Calculated properties

| crystal | symmetry | case | method | calculated band gap [eV] | experimental value |
|---|---|---|---|---|---|
| orthorhombic SrZrO3 | Pnma, no. 62 | - | PBEsol | 3.7 | - |
| Mg2SSe | P-4m2, no. 115 | - | HSE06 | 3.9 | - |
| InBNSb | R3m | +0.75% uniaxial strain along [11-20] | PBEsol | 0.0 | - |
| InGaAlN3 | P3m1, no. 156 | - | HSE06 | 1.8 | - |
| WSiC2 | I-42d, no. 122 | -1% isotropic strain within the (001) plane | PBEsol | 0.0 | - |
| Ge2ZrSiO6 | P4/mmm, no. 123 | - | r2SCAN | 1.3 | - |
| ScN | F-43m, no. 216 | cell parameters taken from InN | PBEsol | 2.3 | unstrained ScN (rock salt, Fm-3m): band gap 1.2 eV (ARPES) |
| In5GaSb6 | P3m1, no. 156 | - | LDA | 0.0 | - |
| Ga2BAl3N6 | P31m, no. 157 | -2% isotropic strain within the (0001) plane | SCAN | 4.1 | - |
| MgZn2O3 | P3m1, no. 156 | -2% isotropic strain within the (0001) plane | PBEsol+D3(BJ) | 1.2 | MgZn2O3 (alloy, P63mc): band gap 3.99 eV (film, optical transmission) |
| BiTaTe4 | Pmn21, no. 31 | (001) in-plane biaxial strain of +1.6%, no out-of-plane cell relaxation | PBE+D3(BJ) | 0.0 | - |
| stannite-type CuZn2InSe4 | - | pressure: 1 GPa | HSE06 | 1.4 | - |
| SiNbN2 | I41/amd | - | PBE | 0.0 | - |
| beta-SrSi2 | I41/amd, no. 141 | - | LDA+SOC | 0.0 | SrSi2 (P4132): band gap 0.04 eV (infrared optical conductivity) |
| AuSn2 | Fm-3m, no. 225 | - | LDA | 0.0 | AuSn2 (Pbca): band gap 0 eV (a metal, no gap) |
| Ge2CO6 | C2 | -1.6% biaxial strain in the (001) plane | PBE | 3.8 | - |